crystal & symmetry & case & experimental value & theory & remark & result \\
\hline
FeNi5 & P4/mmm & - & - & r2SCAN-L & - & average DOS within approximately ±0.2 eV of the Fermi level 1.109 states/eV per atom; spin polarization near the Fermi level -71.91 %; largest single-site spin moment (m_max) 2.726 μ_B \\
tetragonal TaRh2Al3 & P4/mmm, No. 123 & - & - & PET-OMat-S (machine-learned potential) & - & volume 14.6 Å³ per atom \\
rhombohedral Hg5STe4 & R3m, No. 160 & - & - & GGA-PBEsol & - & volume 32.6 Å³ per atom \\
monoclinic Sc2O3 (scandium sesquioxide) & C2/m, No. 12 & - & Sc2O3 (Ia-3): highest zone-centre phonon = 669 cm⁻¹ (powder, Raman) & r²SCAN & without LO-TO splitting & highest-frequency Γ mode without LO–TO splitting 677 cm⁻¹ \\
Cd2Hg3STe4 & Cm & -2.4% uniaxial strain along [010] & - & r²SCAN & - & frequency of the lowest Γ-point optical mode (negative values denote imaginary frequencies) 15.35 cm⁻¹ \\
triclinic Bi2In2S3O3 & P1, No. 1 & - & - & r2SCAN+D3(BJ) & doubtful: it includes the strain energy of another functional's geometry & E_form -0.98 eV atom⁻¹ \\
orthorhombic BaSrCaFeO5 & Imm2, No. 44 & at 8 GPa & - & MVS & - & theoretical bandgap energy 0.00 eV \\
orthorhombic TiTaW2Si2 & Fmm2, No. 42 & - & - & r²SCAN & - & volume 14.9 Å³ per atom \\
hexagonal ZnZr3 & P63/mmc, No. 194 & - & - & LDA & - & volume 19.1 Å³ per atom \\
rhombohedral ScAlO3 (scandium orthoaluminate) & R3c, No. 161 & - & - & LDA & doubtful: it includes the strain energy of another functional's geometry & E_form -3.75 eV atom⁻¹ \\
tetragonal Hf2CO & I41/amd, No. 141 & - & - & r²SCAN & - & average DOS within approximately ±0.2 eV of the Fermi level 0.285 states/eV per atom \\
Pd5Pb7 & I4mm & - & - & GGA-PBEsol & - & C33 103.6 GPa; C44 17.45 GPa; polycrystalline Poisson's ratio ν (Hill average) 0.391; speed of sound (longitudinal, polycrystalline) 3.035 km s⁻¹; aggregate shear-wave velocity V_S 1.285 km s⁻¹; Debye temperature Θ_D from the average sound velocity 152.9 K \\